We ran DFT (r2SCAN) on Pt3Ga5 [I4/m] and found that its volume is 16.7 Å³/atom.

When MgAl2SiO6 [R3] is calculated with r²SCAN+rVV10, the volume is 8.5 Å³/atom.

We ran r²SCAN+rVV10 on LiZn2InSeS3 [P2/m] and found that its volume is 21.8 Å³/atom.

We ran DFT (r2SCAN) on HoRh2P2 [P-3m1] and found that its volume is 16.9 Å³/atom.

When CuGe12Si16P3 [P1] is calculated with r²SCAN+rVV10, the volume is 20.5 Å³/atom.

We ran DFT (r2SCAN) on Co5Ir2Pd8 [P-1] and found that its volume is 13.7 Å³/atom.

We ran r²SCAN+rVV10 on Ag [Cm] (no spin) and found that its volume is 17.6 Å³/atom. As measured, Ag (Fm-3m) has a volume of 17.05 Å³/atom (293 K, diffraction).

We ran DFT (r2SCAN) on La3Al5O12 garnet and found that its volume is 11.9 Å³/atom.

We ran DFT (r2SCAN) on BeO [R3m] and found that its volume is 6.8 Å³/atom. Measurements on BeO (P63mc) find a volume of 6.90 Å³/atom (diffraction).

We ran DFT (r2SCAN) on La4GeN2 [Cmcm] and found that its volume is 23.2 Å³/atom.

When InAs3O6 [P-1] is calculated with DFT (r2SCAN), the volume is 17.3 Å³/atom.

When NaCa2NTe [P4/mmm] is calculated with DFT (PBEsol), the volume is 21.6 Å³/atom.